Relaxed structures from a DFT study of Ag on Zr's site in ZrO2 (P21/c)

They can include metastable forms and reference structures, such as a clean host or a free molecule. Learned potentials proposed many of the starting structures, and made any amorphous part.

A periodic cell (1 Ag, 48 O and 23 Zr atoms, charge -2, atomic moments summing to 0.9 μB), relaxed in r2SCAN with forces of up to 0.14 eV/Å left:
72
Lattice="6.0144 -5.2253 -5.2696 6.0144 5.2253 -5.2696 3.4302 0 10.5104" pbc="T T T"
O 8.495 0.865 -7.067
Zr 10.274 -0.217 -6.811
Zr 7.325 2.419 -6.362
Zr 7.358 -2.856 -6.333
O 9.078 -1.704 -6.109
O 10.929 1.254 -5.369
O 6.248 -1.239 -5.151
O 6.197 3.919 -5.216
O 11.42 -1.264 -5.132
O 8.09 -3.331 -4.478
O 8.082 1.771 -4.433
Zr 9.788 -2.394 -4.186
Zr 9.854 2.813 -4.177
Zr 6.912 0.22 -3.748
Zr 12.058 0.21 -3.739
O 8.672 -0.817 -3.451
O 5.333 1.269 -2.772
O 5.265 -3.869 -2.694
O 10.482 1.348 -2.746
O 5.858 -1.364 -2.531
O 10.971 -1.332 -2.502
O 5.659 3.712 -2.431
O 2.535 0.859 -1.823
O 7.66 0.865 -1.807
O 12.8 0.864 -1.824
O 7.725 -4.33 -1.673
Zr 4.257 -0.246 -1.548
Zr 9.397 -0.218 -1.526
Zr 14.573 -0.193 -1.529
Zr 6.479 -2.855 -1.124
Zr 6.461 2.366 -1.095
O 3.077 -1.766 -0.827
O 8.218 -1.735 -0.818
O 8.209 3.468 -0.83
O 4.903 1.252 -0.122
O 10.053 1.272 -0.118
O 5.408 -1.274 0.097
O 10.538 -1.265 0.118
O 7.217 -3.461 0.849
O 7.231 1.738 0.837
O 12.377 1.748 0.81
Zr 8.97 -2.398 1.1
Zr 8.96 2.84 1.094
Zr 6.04 0.213 1.529
Zr 11.198 0.227 1.529
Ag 0.972 0.095 1.653
O 2.8 -0.872 1.826
O 7.788 -0.865 1.805
O 12.909 -0.86 1.773
O 7.787 4.359 1.805
O 9.657 -3.904 2.455
O 4.494 1.351 2.514
O 9.607 1.36 2.506
O 10.095 -1.351 2.739
O 10.127 3.885 2.711
O 5.033 -1.353 2.753
O 6.812 0.885 3.439
Zr 3.397 -0.226 3.737
Zr 8.536 -0.225 3.733
Zr 5.625 2.402 4.149
Zr 5.634 -2.837 4.162
O 7.324 -1.704 4.445
O 7.318 3.517 4.434
O 9.071 -3.832 4.979
O 4.07 1.274 5.14
O 9.194 1.269 5.128
O 4.521 -1.266 5.367
O 6.395 1.732 6.062
Zr 8.163 -2.453 6.348
Zr 8.113 2.854 6.353
Zr 5.219 0.211 6.771
O 6.936 -0.907 7.064

A periodic cell (1 Ag, 48 O and 23 Zr atoms, charge +1), relaxed in r2SCAN with forces of up to 0.39 eV/Å left:
72
Lattice="6.0144 -5.2253 -5.2696 6.0144 5.2253 -5.2696 3.4302 0 10.5104" pbc="T T T"
O 8.479 0.79 -7.069
Zr 10.279 -0.218 -6.824
Zr 7.352 2.349 -6.409
O 9.006 -1.863 -5.934
O 10.908 1.266 -5.339
O 6.292 -1.309 -5.167
O 6.241 3.882 -5.227
O 11.397 -1.257 -5.133
O 8.093 1.735 -4.479
Zr 9.815 2.79 -4.185
Zr 4.712 -2.427 -4.103
Zr 9.939 -2.34 -4.098
Zr 6.915 0.214 -3.757
Zr 12.086 0.24 -3.761
O 7.94 -3.498 -3.407
O 8.669 -0.875 -3.447
O 5.331 1.298 -2.761
O 10.534 1.354 -2.752
O 5.201 -3.817 -2.599
O 5.826 -1.295 -2.542
O 11.004 -1.321 -2.518
O 5.702 3.796 -2.463
O 7.957 -3.964 -2.03
O 7.706 0.954 -1.884
O 12.906 0.951 -1.91
O 2.463 0.868 -1.753
Zr 14.559 -0.242 -1.601
Zr 4.217 -0.202 -1.539
Zr 9.384 -0.196 -1.543
Zr 6.373 -2.774 -1.142
Zr 6.472 2.399 -1.141
O 3.055 -1.758 -0.83
O 8.128 -1.614 -0.795
O 8.168 3.609 -0.82
O 4.877 1.28 -0.109
O 10.079 1.288 -0.148
O 5.377 -1.279 0.093
O 10.519 -1.276 0.081
O 7.324 -3.642 0.579
O 7.258 1.709 0.765
O 12.436 1.684 0.778
Zr 8.93 -2.394 1.006
Ag 1.168 0.134 0.968
Zr 8.97 2.828 1.064
Zr 6.073 0.218 1.497
Zr 11.201 0.217 1.49
O 7.717 -0.966 1.843
O 2.681 -0.852 1.801
O 7.756 4.291 1.837
O 12.855 -0.951 1.859
O 9.618 -3.88 2.434
O 9.616 1.33 2.468
O 4.551 1.362 2.503
O 4.952 -1.338 2.739
O 10.07 -1.333 2.669
O 10.114 3.87 2.692
O 6.83 0.886 3.426
Zr 3.467 -0.241 3.717
Zr 8.51 -0.218 3.728
Zr 10.717 -2.727 3.982
Zr 5.66 -2.838 4.155
Zr 5.657 2.402 4.167
O 7.379 -1.748 4.475
O 7.343 3.54 4.483
O 9.334 -3.938 5.105
O 4.079 1.256 5.105
O 9.199 1.251 5.124
O 4.548 -1.278 5.351
O 6.387 1.727 6.081
Zr 8.111 2.842 6.401
Zr 5.2 0.205 6.767
O 6.91 -0.901 7.077

A periodic cell (1 Ag, 96 O and 47 Zr atoms, charge +1), relaxed in r2SCAN with forces of up to 0.17 eV/Å left:
144
Lattice="-4.2916 10.4506 -5.2504 -4.2916 -10.4506 -5.2504 -6.8758 0 10.5295" pbc="T T T"
O -8.877 -1.434 -7.711
O -6.641 1.261 -7.257
O -6.924 -4.328 -7.067
Zr -10.311 -0.196 -6.793
Zr -8.14 -2.814 -6.358
Zr -8.217 2.465 -6.331
O -6.427 -1.63 -6.053
O -6.453 3.598 -5.998
O -4.411 -9.17 -5.374
O -4.54 -3.968 -5.362
O -4.519 1.243 -5.372
O -4.53 6.488 -5.365
O -9.705 1.279 -5.281
O -9.202 -1.256 -5.11
O -7.275 1.594 -4.608
O -7.344 -3.488 -4.44
O -7.357 6.942 -4.417
Zr -5.643 2.825 -4.167
Zr -5.601 -7.646 -4.077
Zr -10.779 -2.368 -4.14
Zr -5.638 -2.385 -4.137
Zr -5.637 8.064 -4.092
Zr -8.536 -4.998 -3.728
Zr -3.394 -5 -3.717
Zr -8.544 0.215 -3.712
Zr -3.399 0.216 -3.723
Zr -8.545 5.442 -3.691
Zr -3.404 5.433 -3.734
O -6.808 -6.11 -3.427
O -6.825 -0.902 -3.396
O -11.974 -0.85 -3.397
O -6.864 4.267 -3.382
O -10.111 -3.875 -2.733
O -4.969 -3.857 -2.729
O -10.123 1.34 -2.685
O -4.956 1.339 -2.74
O -4.978 6.513 -2.745
O -5.063 -8.998 -2.576
O -4.479 -6.49 -2.493
O -9.644 -1.332 -2.488
O -4.474 -1.332 -2.502
O -9.664 3.871 -2.464
O -4.478 3.871 -2.509
O -7.793 -4.335 -1.806
O -2.62 -4.308 -1.832
O -7.756 0.923 -1.838
O -2.616 0.879 -1.816
O -7.782 6.098 -1.794
O -12.995 0.878 -1.695
Zr -6.084 -5.421 -1.508
Zr -11.226 -0.207 -1.488
Zr -6.047 -0.216 -1.51
Zr -6.05 4.991 -1.509
Zr -8.971 -2.81 -1.095
Zr -3.821 -2.827 -1.086
Zr -8.966 2.386 -1.075
Zr -3.803 2.397 -1.094
Zr -8.956 7.624 -1.085
O -7.254 -6.946 -0.767
O -12.408 -1.741 -0.791
O -7.25 -1.72 -0.785
O -2.091 -1.731 -0.794
O -7.255 3.494 -0.774
O -2.047 3.46 -0.809
O -7.252 8.729 -0.784
O -12.451 3.379 -0.641
O -5.396 -3.959 -0.095
O -10.542 -3.945 -0.107
O -10.582 1.28 -0.055
O -5.38 1.278 -0.106
O -10.541 6.48 -0.093
O -5.397 6.501 -0.107
O -10.065 -6.478 0.126
O -4.929 -6.502 0.146
O -10.069 -1.266 0.134
O -4.915 -1.268 0.126
O -4.901 3.958 0.118
O -10.073 3.954 0.164
O -13.37 -3.5 0.827
O -8.21 -3.498 0.835
O -8.217 1.726 0.831
O -3.039 1.729 0.823
O -8.219 6.985 0.844
O -8.244 -8.703 0.871
Ag -14.293 0.127 1.003
Zr -6.509 -7.636 1.147
Zr -11.641 -2.43 1.1
Zr -6.476 -2.402 1.123
Zr -6.474 2.829 1.116
Zr -11.531 2.869 1.222
Zr -9.395 -4.995 1.529
Zr -9.377 0.203 1.544
Zr -4.249 0.224 1.541
Zr -9.371 5.465 1.547
O -12.773 -0.861 1.834
O -7.667 -0.888 1.832
O -2.548 -0.875 1.822
O -7.659 4.351 1.824
O -7.719 -6.149 1.904
O -13.52 1.713 1.902
O -12.816 4.335 1.859
O -10.964 -3.888 2.53
O -5.848 -3.914 2.542
O -5.838 1.339 2.523
O -10.963 6.564 2.529
O -10.911 1.35 2.552
O -10.521 -6.552 2.726
O -5.328 3.876 2.747
O -10.499 9.102 2.746
O -10.509 -1.354 2.772
O -5.342 -1.363 2.751
O -10.476 3.888 2.777
O -8.667 -4.404 3.493
O -8.638 0.846 3.478
O -3.52 0.868 3.466
O -8.628 6.087 3.457
Zr -6.903 -0.227 3.748
Zr -6.888 5.008 3.731
Zr -6.939 -5.47 3.78
Zr -12.113 -5.429 3.76
Zr -11.998 -0.255 3.758
Zr -12.093 5.017 3.775
Zr -9.903 -7.961 4.04
Zr -9.821 -2.857 4.186
Zr -9.81 2.379 4.186
Zr -4.675 2.387 4.167
Zr -9.828 7.586 4.152
O -8.096 -1.764 4.447
O -8.093 3.483 4.44
O -6.254 1.267 5.15
O -10.951 9.107 5.33
O -10.888 -6.529 5.4
O -10.917 -1.291 5.391
O -5.775 -1.268 5.385
O -10.941 3.933 5.392
O -9.071 -3.501 6.085
O -9.079 1.734 6.089
Zr -7.364 2.84 6.338
Zr -7.339 -2.409 6.365
Zr -5.123 0.208 6.797
O -8.54 -0.89 7.085
O -8.545 4.351 7.086
O -6.707 1.357 7.754
Zr -7.8 -0.247 8.97

The host's own cell (ZrO2), relaxed in HSE06 with the lattice held:
{"group": "P2_1/c", "cell": {"a": 5.153, "b": 5.225, "c": 5.33, "beta": 99.41}, "sites": [["O", "4e", 0.0478, 0.743, 0.5238], ["O", "4e", 0.4337, 0.1721, 0.6503], ["Zr", "4e", 0.2248, 0.0426, 0.2905]]}

A periodic cell (1 Ag, 48 O and 23 Zr atoms, charge +1), relaxed in HSE06 with forces of up to 0.52 eV/Å left:
72
Lattice="6.0144 -5.2253 -5.2696 6.0144 5.2253 -5.2696 3.4302 0 10.5104" pbc="T T T"
O 8.491 0.813 -7.091
Zr 10.277 -0.211 -6.828
Zr 7.357 2.348 -6.405
O 8.994 -1.861 -5.916
O 10.919 1.276 -5.339
O 6.277 -1.315 -5.163
O 6.242 3.88 -5.212
O 11.387 -1.249 -5.122
O 8.107 1.715 -4.497
Zr 9.81 2.794 -4.191
Zr 4.707 -2.421 -4.1
Zr 9.941 -2.332 -4.096
Zr 6.922 0.213 -3.757
Zr 12.091 0.25 -3.758
O 7.955 -3.548 -3.428
O 8.665 -0.885 -3.425
O 5.342 1.292 -2.77
O 10.546 1.356 -2.758
O 5.203 -3.803 -2.589
O 5.817 -1.296 -2.536
O 10.992 -1.32 -2.511
O 5.669 3.774 -2.443
O 7.952 -3.961 -2.064
O 7.71 0.962 -1.897
O 12.918 0.963 -1.923
O 2.476 0.889 -1.77
Zr 14.554 -0.249 -1.605
Zr 4.212 -0.199 -1.541
Zr 9.379 -0.193 -1.542
Zr 6.375 -2.771 -1.134
Zr 6.474 2.393 -1.139
O 3.048 -1.746 -0.818
O 8.125 -1.604 -0.781
O 8.163 3.613 -0.808
O 10.092 1.29 -0.152
O 4.892 1.283 -0.117
O 5.369 -1.278 0.095
O 10.509 -1.276 0.087
O 7.328 -3.642 0.572
O 7.27 1.698 0.75
O 12.451 1.668 0.759
Zr 8.924 -2.388 1.001
Ag 1.172 0.114 0.952
Zr 8.967 2.832 1.062
Zr 6.077 0.224 1.497
Zr 11.205 0.221 1.49
O 2.646 -0.877 1.813
O 7.711 -0.97 1.854
O 12.845 -0.962 1.875
O 7.749 4.282 1.853
O 9.633 -3.874 2.426
O 9.632 1.335 2.461
O 4.563 1.363 2.494
O 4.934 -1.334 2.748
O 10.062 -1.329 2.679
O 10.101 3.873 2.7
O 6.844 0.904 3.407
Zr 3.456 -0.244 3.713
Zr 8.503 -0.217 3.726
Zr 10.722 -2.721 3.978
Zr 5.665 -2.838 4.157
Zr 5.659 2.398 4.168
O 7.366 -1.729 4.492
O 7.335 3.551 4.5
O 9.37 -3.952 5.107
O 9.213 1.248 5.115
O 4.087 1.256 5.095
O 4.535 -1.277 5.357
O 6.394 1.711 6.063
Zr 8.101 2.839 6.403
Zr 5.201 0.206 6.77
O 6.9 -0.912 7.095

The host's own cell (ZrO2), relaxed in DD-RSH-CAM with the lattice held:
{"group": "P2_1/c", "cell": {"a": 5.153, "b": 5.225, "c": 5.33, "beta": 99.41}, "sites": [["O", "4e", 0.0452, 0.7433, 0.5261], ["O", "4e", 0.4354, 0.1754, 0.6463], ["Zr", "4e", 0.2257, 0.0429, 0.2901]]}

A periodic cell (1 Ag, 48 O and 23 Zr atoms, charge +1), relaxed in DD-RSH-CAM with forces of up to 0.37 eV/Å left:
72
Lattice="6.0144 -5.2253 -5.2696 6.0144 5.2253 -5.2696 3.4302 0 10.5104" pbc="T T T"
O 8.51 0.839 -7.119
Zr 10.273 -0.205 -6.826
Zr 7.36 2.345 -6.405
O 8.982 -1.846 -5.896
O 10.934 1.282 -5.345
O 6.256 -1.321 -5.151
O 6.233 3.869 -5.201
O 11.369 -1.241 -5.11
O 8.128 1.684 -4.525
Zr 9.807 2.792 -4.189
Zr 4.699 -2.42 -4.099
Zr 9.938 -2.324 -4.089
Zr 6.925 0.214 -3.76
Zr 12.095 0.253 -3.761
O 7.984 -3.577 -3.454
O 8.65 -0.899 -3.4
O 5.356 1.287 -2.784
O 10.563 1.356 -2.764
O 5.215 -3.803 -2.591
O 5.805 -1.297 -2.531
O 10.975 -1.32 -2.498
O 5.643 3.767 -2.429
O 7.972 -3.929 -2.092
O 7.721 0.978 -1.918
O 12.931 0.986 -1.947
O 2.495 0.908 -1.796
Zr 14.543 -0.251 -1.602
Zr 4.211 -0.203 -1.543
Zr 9.374 -0.194 -1.539
Zr 6.377 -2.768 -1.133
Zr 6.48 2.391 -1.139
O 3.03 -1.719 -0.788
O 8.114 -1.587 -0.756
O 8.153 3.625 -0.788
O 10.109 1.292 -0.161
O 4.911 1.283 -0.13
O 5.356 -1.28 0.104
O 10.493 -1.277 0.1
O 7.339 -3.653 0.553
O 12.469 1.645 0.732
O 7.283 1.681 0.729
Zr 8.92 -2.386 1.008
Ag 1.181 0.101 0.954
Zr 8.96 2.836 1.064
Zr 6.086 0.228 1.495
Zr 11.211 0.223 1.488
O 2.615 -0.914 1.842
O 7.7 -0.986 1.874
O 12.831 -0.981 1.897
O 7.735 4.268 1.873
O 9.651 -3.873 2.413
O 9.65 1.34 2.447
O 4.582 1.363 2.48
O 10.049 -1.321 2.693
O 10.084 3.88 2.714
O 4.915 -1.329 2.756
O 6.863 0.928 3.381
Zr 3.444 -0.243 3.714
Zr 8.497 -0.222 3.728
Zr 10.725 -2.719 3.974
Zr 5.667 -2.836 4.154
Zr 5.663 2.398 4.164
O 7.342 -1.701 4.515
O 7.321 3.572 4.523
O 9.397 -3.965 5.097
O 9.23 1.243 5.101
O 4.102 1.259 5.079
O 4.515 -1.276 5.37
O 6.41 1.688 6.038
Zr 8.09 2.838 6.407
Zr 5.201 0.209 6.767
O 6.884 -0.935 7.118
